{"compound": "WMoSe4", "space_group": "P-6m2", "measured": "Mo0.5W0.5Se2 (monolayer, P63/mmc): optical gap = 1.57 eV (monolayer, 300 K, photoluminescence)", "method": "HSEsol", "computed maximum gap around the Fermi energy [eV]": 1.367, "computed energy gap between occupied and unoccupied states [eV]": 1.367}
{"compound": "GeSi₃O₈", "space_group": "Cmmm", "system": "neutral vacancy on the O sublattice (V_O) (site 2 of 3), 24-atom supercell", "method": "PBE0@PBE", "computed maximum gap around the Fermi energy [eV]": 5.060, "computed energy gap between occupied and unoccupied states [eV]": 5.060}
{"compound": "W₂S₃Se", "space_group": "P3m1", "method": "HSE06@PBE", "computed maximum gap around the Fermi energy [eV]": 1.318, "computed energy gap between occupied and unoccupied states [eV]": 1.318}
{"compound": "Sn₂Ge₂SSe₃", "space_group": "Pm", "method": "LDA", "computed maximum gap around the Fermi energy [eV]": 0.368, "computed energy gap between occupied and unoccupied states [eV]": 0.368}
{"compound": "InAlO₃", "space_group": "R3m", "system": "neutral vacancy on the Al sublattice (V_Al), 35-atom supercell", "method": "PBE0+D3(BJ)", "remark": "doubtful", "computed maximum gap around the Fermi energy [eV]": 2.279}
{"compound": "NaLi₂F₃", "space_group": "P2₁/m", "system": "substitutional Sr on the Na site (Sr_Na), 1 in every 4 substituted", "method": "r2SCAN+D3(BJ)", "computed maximum gap around the Fermi energy [eV]": 5.975, "computed energy gap between occupied and unoccupied states [eV]": 0.000}
{"compound": "GeSiO₄", "space_group": "Cmmm", "system": "substitutional N on the O site (N_O) (next to 2 Ge and 1 Si), 6.25% N doping, -1% biaxial strain in the (001) plane ({001} in the parent tetragonal cell)", "method": "PBE0@PBE", "remark": "doubtful", "computed maximum gap around the Fermi energy [eV]": 3.245}
{"compound": "hexagonal Li3P", "space_group": "P63/mmc", "system": "under +2% of biaxial strain in the (0001) plane", "method": "PBE+D3(BJ)", "computed maximum gap around the Fermi energy [eV]": 0.802, "computed energy gap between occupied and unoccupied states [eV]": 0.802}